1. FeO4 (I-42m), on the lattice of RuO4: GLLB-SC calculated direct gap Eg,dir 2.124 eV
2. NiAs-type IrSn: MS-B86bl (remark: doubtful: it includes the strain energy of another functional's geometry) formation energy -0.21 eV atom⁻¹
3. CdU (P4/mmm, tetragonal): optB88-vdW magnetic moment 0.77 μB per atom
4. MnO4PRb (P21, monoclinic): PBE+U formation energy -2.60 eV atom⁻¹
5. PtV2SnS8 (P2/m): BEEF-vdW (remark: doubtful: it relaxed to a cell whose proportions differ from the given one's by over 8%) formation energy -0.55 eV atom⁻¹
6. I4MgV (C2/m, monoclinic), ↑↑↓ spin order: rev-vdW-DF2 largest local spin magnetic moment μ_spin 2.582 μB, energy relative to the ferromagnetically initialized solution 2.138 meV per V atom
7. F6GeIr (P-3, trigonal): MS-B86bl calculated E_gap 0.00 eV
8. Cs2BeSi (Cmcm): DFT-PBEsol atomic volume 33.5 A^3/atom
9. BrCuSSr (P4/nmm, tetragonal): PET-MAD-S 1.6+D3(BJ) (machine-learned potential) elastic tensor component C11 33.58 GPa, elastic tensor component C12 54.40 GPa, elastic tensor component C13 27.49 GPa, elastic tensor component C33 74.01 GPa, elastic tensor component C44 -8.11 GPa
10. C16H22O8 (P-1, triclinic): rVV10 atomic volume 9.0 A^3/atom; vs lab value: volume 9.77 Å³/atom (293 K, diffraction)
11. Mg3Se2Te (Immm, orthorhombic): OFR2 orientationally averaged effective hole mass (harmonic average) 0.493 m_e
12. AgAlCd2S4 (I-42m, tetragonal): DFT-r2SCAN formation energy -0.86 eV atom⁻¹
13. quartz (silica) (P3221, trigonal), +3% shear, axes [0001] and [11-20]: DFT-r2SCAN (remark: doubtful) orientationally averaged effective hole mass (harmonic average) 4.175 m_e
14. NbSn2 (Fddd, orthorhombic), (001) biaxial strain, ε∥ = +1.6%, ε⊥ = 0: DFT-PBEsol average DOS within approximately ±0.4 eV of the Fermi level 0.540 states/eV per atom, elastic strain energy 8.298 meV atom⁻¹, average in-plane stress (σxx + σyy)/2 (tensile > 0) 3.841 GPa
15. iron trigallide (FeGa3) (P42/mnm, tetragonal), under uniaxial strain of -0.75% in the [100] direction: DFT-r2SCAN atomic volume 15.5 A^3/atom; vs lab value: unstrained FeGa3 (P42/mnm): volume 16.07 Å³/atom (diffraction)
16. calcium titanium sulfide (CaTiS3) (Pm-3m, cubic): SevenNet-l3i5 (machine-learned potential) formation energy -1.35 eV atom⁻¹